Calculated properties

Formula  Space group  System  Functional  Remark  Result  expt.
HfPd2  I4/mmm  +2.4% biaxial strain in the (001) plane  WC  -  volume 17.1 Å³/atom  -
WSeTe  -  isolated sheet  DFT-LDA  without LO-TO splitting  highest zone-center phonon frequency 288 cm-1  -
tetragonal rutile VO2  -  -2% uniaxial deformation along [100]  PET-OMat-S (machine-learned potential)  -  volume 10.2 Å³/atom  unstrained VO2 (P42/mnm): volume = 9.77 Å³/atom (diffraction)
Nd2CoO4  Fmmm  -  r2SCAN meta-GGA  not the ground state  net magnetic moment 0.00 μB/atom  -
In3Ga4AlS8  P3m1  on the lattice of In3Ga4AlSe8  DFT-LDA  -  calculated band gap 0.36 eV  -
Ge2As2Te5  P-3m1  +0.8% biaxial strain parallel to (0001)  rev-vdW-DF2  -  strain normal to the (0001) plane -0.878 %  -
Y2TaNbO8  C2  -1.5% biaxial strain parallel to (100)  DFT (PBEsol)  doubtful  mean electron effective mass 1.98 m_e  -
YInNi2O6  R3  -  DFT (PBEsol)  -  volume 10.3 Å³/atom  -
MoNbCN  R3m  -  DFT (PBEsol)  -  density 8.457 g/cm³; mean distance to the nearest neighbour 2.128 Å; lattice constant a 3.106 Å; lattice constant c 15.15 Å; mean distance from the Mo site to its 6 nearest neighbours 2.211 Å  -
Li2InCd  Fm-3m  -  r2SCAN meta-GGA  -  volume 18.3 Å³/atom  -
KLaRu2O6  I-42m  +1.5% biaxial strain parallel to (001)  r2SCAN meta-GGA  -  calculated band gap 0.00 eV  -
HfGeO4  Cmmm  -  DFT (PBE)  -  hole mass (harmonic mean over directions) 1.725 m_e; shear modulus (Hill average) 101.9 GPa; Young's modulus (Hill average) 260.4 GPa; Poisson's ratio (Hill average) 0.278; longitudinal speed of sound in a polycrystal 6.594 km/s  -